First-principles data

crystal & symmetry & case & observed & functional & remark & result \\
\hline
NdCuIn3 & I4mm & - & - & HSE12 & - & magnetization M 0.62 μB/atom \\
C18Br2F10N2S2 & P21/c & at 8 GPa & - & HSE12 & - & calculated smallest direct gap 2.772 eV \\
TiW2O8 & P-3m1 & - & - & N12 & - & calculated VBM–CBM gap 2.41 eV \\
SrPbZnSb2 & Cmc21, #36 & - & - & optPBE-vdW & - & mean density of states in a window of roughly ±0.2 eV centred on E_F 0.065 states/eV per atom \\
C18H10F3NO6S4 & P-1, #2 & under an applied pressure of 1 GPa & - & TM & - & calculated smallest direct gap 1.038 eV \\
Sn3In2Se6 & P-31m, #162 & - & - & MACE-MPA-0 (machine-learned potential) & - & frequency of the lowest Γ-point optical mode (negative values denote imaginary frequencies) 25.46 cm⁻¹ \\
Si3Ge4 & C2/m & at 4 GPa & - & GFN1-xTB (tight binding) & doubtful: the gap is so narrow that the bands may be inverted & hole effective mass (harmonic mean over directions) 0.177 m_0 \\
MoF3 & Pm-3m, #221 & - & volume = 14.81 Å³/atom (diffraction) & DFT-PBEsol & - & V/N 16.9 Å³/atom \\